Simulation summary

1. orthorhombic FeSb₂ (space group Pnnm, no. 58): GGA-PBEsol volume 19.3 Å³/atom [experiment: volume = 20.32 Å³/atom (diffraction)]
2. orthorhombic Y₂Zn₃ (space group Cmcm, no. 63): PET-MAD-S 1.6 (machine-learned potential) volume 21.3 Å³/atom
3. monoclinic CdSnGe₂O₆ (space group C2/c, no. 15): GGA-PBEsol volume 14.0 Å³/atom
4. monoclinic ScZrCoSi₂ (space group C2/m, no. 12): MACE-MPA-0 (machine-learned potential) volume 15.9 Å³/atom
5. Nb3V4Sn2 (space group P-3m1): PET-MAD-S 1.6 (machine-learned potential) volume 16.5 Å³/atom
6. tetragonal SiC (space group P4₂/mnm, no. 136): DFT-LDA volume 10.6 Å³/atom [experiment: SiC (51-layer polytype, R3m): volume = 10.34 Å³/atom (diffraction)]
7. orthorhombic Pt₂SnBi (space group Pmmn, no. 59): GGA-PBEsol volume 21.3 Å³/atom
8. monoclinic TaMoS₃Se (space group Cm, no. 8): rev-vdW-DF2 volume 19.0 Å³/atom
9. monoclinic Pd₃NiSi₄ (space group Pm, no. 6): r²SCAN volume 14.1 Å³/atom
10. monoclinic Y₃BiTe₂ (space group C2/m, no. 12): GGA-PBEsol (remark: doubtful: it relaxed to a cell whose proportions differ from the given one's by over 8%) volume 28.8 Å³/atom
11. monoclinic Tl₅Br₄I (space group C2/m, no. 12): PET-OMat-S (machine-learned potential) volume 40.0 Å³/atom
12. rhombohedral Pb₄S₂SeTe (space group R3̄m, no. 166): r²SCAN volume 29.2 Å³/atom
13. rhombohedral Zr₃VS₈ (space group R3̄m, no. 166): r2SCAN+D3(BJ) volume 22.1 Å³/atom
14. tetragonal ZrCo₄Ge₆ (space group I4̄2m, no. 121): GGA-PBEsol volume 14.5 Å³/atom
15. tetragonal Zr₂Ti₂CuAg (space group P4mm, no. 99): GGA-PBEsol volume 17.7 Å³/atom
16. K2NiF4-type Ca₂SiO₄: rigid-ion Morse (force field) volume 11.0 Å³/atom [experiment: Ca2SiO4 (P21/c): volume = 14.02 Å³/atom (298 K, diffraction)]
17. monoclinic CoFePtNi (space group P2/m, no. 10): r²SCAN volume 12.4 Å³/atom
18. rhombohedral KNaLiAu₃P₂ (space group R3m, no. 160): SevenNet-0+D3(BJ) (machine-learned potential) volume 21.3 Å³/atom
19. orthorhombic IrNi (space group Pmmn, no. 59): r²SCAN volume 12.6 Å³/atom
20. hexagonal Cu₇Au (space group P6̄m2, no. 187): r²SCAN volume 12.4 Å³/atom
21. Ba4NaAgLi2Te4F4 (space group I-42m): r²SCAN volume 25.6 Å³/atom
22. monoclinic SrCa₃Y₂O₆ (space group Cm, no. 8): MACE-MPA-0 (machine-learned potential) volume 15.1 Å³/atom
23. monoclinic CdHgMgO₃ (space group Cc, no. 9): r²SCAN volume 15.1 Å³/atom
24. triclinic BSeS (space group P1̄, no. 2): PET-MAD-S 1.6+D3(BJ) (machine-learned potential) volume 23.6 Å³/atom
25. tetragonal Sn₃HgMg₄S₆Te₂ (space group I4mm, no. 107): r²SCAN volume 24.5 Å³/atom
26. monoclinic LaLuW₃O₁₂ (space group Cc, no. 9): r²SCAN volume 14.1 Å³/atom
27. monoclinic IrNiCu₅ (space group Cm, no. 8): HISS volume 12.0 Å³/atom
28. tetragonal SnHg₃Se₄ (space group I4̄2m, no. 121): GGA-PBEsol volume 30.7 Å³/atom
29. rhombohedral TiHf₂NbC₄ (space group R3m, no. 160): PET-OMAD-S (machine-learned potential) volume 11.3 Å³/atom
30. orthorhombic ZrNbSi (space group Pnma, no. 62): r²SCAN volume 18.0 Å³/atom
31. PdPt3Se8 (space group R-3): MACE-MPA-0 (machine-learned potential) volume 20.0 Å³/atom
32. tetragonal Y₆Sn₃N₂ (space group I4/mmm, no. 139): SevenNet-0 (machine-learned potential) volume 25.0 Å³/atom